DFT results

When zinc-blende AlAs (F-43m) is calculated with r2SCAN+D4, the volume is 23 Å³ per atom. In experiments on it, the volume is 22.67 Å³/atom (diffraction).
When Eu₃In₂P₄ (Pnnm) is calculated with rVV10, the lattice constant a is 6.544 Å, the lattice constant b is 16.059 Å and the lattice constant c is 4.338 Å. In the lab, Eu3In2P4 (Pnnm) shows a = 6.699, b = 16.097, c = 4.271 Å (90 K, diffraction, on the paper's own axes).
We ran r²SCAN on delafossite copper indium oxide (remark: the highest polar mode's) and found that its TO phonon at Γ is 616 cm⁻¹.
We ran r2SCANh on Fe3Si (Fm-3m) and found that its spin moment of Fe is 2.77 μB. Experimentally, it has an ordered moment of 1.2 μB (for Fe).